Simulation summary

orthorhombic Ruddlesden–Popper La4Ni3O10 (Cmce) / HSE06+D3 / net magnetization: 0.24 Bohr magnetons per atom
Bi4GeTe7 (P-3m1) / vdW-DF2 / cell volume per atom: 38.6 Å³/atom
cerium boride (CeB6) (Pm-3m) / DFT-PBE / E_f: -0.52 eV per atom; vs expt.: formation enthalpy = -351.46 kJ/mol (298 K)
B1 LiH / HSE06+D3 / elastic constant C33: 115 GPa / elastic constant C44: 57.4 GPa / elastic constant C66: 57.4 GPa; vs expt.: C44 = 42.4 GPa (single crystal, ultrasonic sound velocity)
α-WCl6 / BLYP (remark: it relaxed far from the starting structure) / E_f: -0.98 eV per atom; vs expt.: formation enthalpy = -593.7 kJ/mol (298.15 K)
hexagonal Fe2P / r2SCAN+rVV10 / crystal cohesive energy: 4.80 eV per atom
cubic BaSnO3 / vdW-DF3-opt2 / longitudinal acoustic velocity (v_L): 6.21 km/s / transverse speed of sound: 3.68 km/s / Debye temperature T_D: 501 K; vs expt.: longitudinal speed of sound = 6373 m/s (cubic, ceramic, about 95% dense, ultrasonic pulse-echo), transverse speed of sound = 3.333 km/s (cubic, single crystal, 298 K), Debye temperature = 497 K (single crystal, calorimetric, flux-grown, undoped)
tetragonal PbTiO3 / rVV10 / lattice parameter along the a axis: 3.885 Å / c-axis lattice parameter: 4.510 Å; vs expt.: a = 3.896, c = 4.136 Å (tetragonal perovskite type)
Pb5Ge3O11 (P3) / PBE0 / K_0: 32 GPa; vs expt.: bulk modulus = 39.44 GPa (trigonal, single crystal, 298 K, Hill average of single-crystal constants, adiabatic, resonance)
wurtzite BeO / optB88-vdW / effective isotropic shear modulus μ: 159 GPa / isotropic modulus of elasticity E: 383 GPa / ν (polycrystalline): 0.203 / elastic constant C11: 442 GPa / elastic constant C12: 120 GPa / elastic constant C13: 83.2 GPa; vs expt.: shear modulus = 159.2 GPa, Young's modulus = 400 GPa (ceramic, hot-pressed), Poisson's ratio = 0.25 (ceramic, typical value), C11 = 460.6 GPa (single crystal, 300 K), C12 = 126.5 GPa (single crystal, 300 K), C13 = 82 GPa (from X-ray data)
hauerite (MnS2) / BEEF-vdW (remark: in its own antiferromagnetic order) / net magnetization: 0.00 Bohr magnetons per atom
EuCdGeS4 (Ama2) / DFT-PBE / lattice parameter along the a axis: 10.292 Å / cell parameter along the b axis: 10.221 Å / c-axis lattice parameter: 6.499 Å
copper metaborate CuB2O4 / DFT-HSE06 / E_f: -2.07 eV per atom
tetragonal Cd3P2 / PBE+D3 / calculated band gap: 0.00 eV; vs expt.: band gap = 0.5 eV (tetragonal, approximate value)
magnesium chromium oxide (MgCr2O4) (Cmcm) / DFT (LDA) / effective isotropic shear modulus μ: 112 GPa / isotropic modulus of elasticity E: 287 GPa / ν (polycrystalline): 0.282 / elastic constant C11: 372 GPa / elastic constant C12: 143 GPa / elastic constant C13: 91.6 GPa
A-type Pr2O3 (P-3m1) / BEEF-vdW (remark: 4f levels left out) / calculated minimum direct band gap: 4.18 eV